DFT results

We ran GGA-PBEsol on CsCl-type HfCo and found that its volume per atom is 15.0 Å³ per atom. Measurements on it find a volume of 15.84 Å³/atom (diffraction).